Calculated properties

At the DFT (PBE) level, a free-standing 2D crystal of WSe2 (double layer, interlayer rotation 180°, Se–Se eclipsed across the interface) shows an E_vac − E_VBM of 5.00 eV. At the PBE+D3(BJ) level, WMoS2Te2 (P3m1) (1:1 superlattice) shows an εs of 16.7. According to PBE+D3(BJ), NbSSe (Cm) (remark: doubtful) has a DOS within ~0.4 eV of EF of 0.645 states/eV per atom. According to PET-OMat-S+D3(BJ) (machine-learned potential), a free-standing 2D crystal of PtS2 (two monolayers stacked with a 180° twist, sulfur above deeper-lying sulfur) has a binding energy per unit area between the two layers of 0.467 J m⁻². According to DFT (PBEsol), SnPdTe2 (P2_1/m) has a DOS within ~0.4 eV of EF of 0.431 states/eV per atom. According to DFT (PBEsol), Zn2CdMgS4 (P3m1) (1:1 superlattice) has an enthalpy of formation of -0.91 eV atom⁻¹. According to DFT (PBEsol), Ga2AlInAs2Sb2 (Pm) (3 + 3 superlattice) has an average volume per atom of 26.9 A^3/atom. At the rev-vdW-DF2 level, a free-standing 2D crystal of B2CTe (bilayer, 0° twist, B atop B) (remark: doubtful) shows a work function Φ of 3.19 eV. According to DFT (PBEsol), GaInSeS (P2_1) (2:2 superlattice) has an enthalpy of formation of -0.52 eV atom⁻¹. According to MACE-MPA-0 (machine-learned potential), NbAgO3 (R-3c) has an average volume per atom of 12.6 A^3/atom. In experiments on NbAgO3 (Pbcm), the volume is 12.15 Å³/atom (292 K, diffraction). At the DFT (PBE) level, AlGaIn2Sb2As2 (P1) (2:2 superlattice) shows an enthalpy of formation of -0.19 eV atom⁻¹. According to DFT (PBEsol), Al2GaIn3Sb6 (P-4m2) has an a-axis length of 4.488 Å, a lattice constant c of 18.89 Å, a mass density of 5.230 g/cm3, a mean distance to the closest neighbouring atom of 2.712 Å and an average bond length from Sb to its 4 closest atoms of 2.743 Å.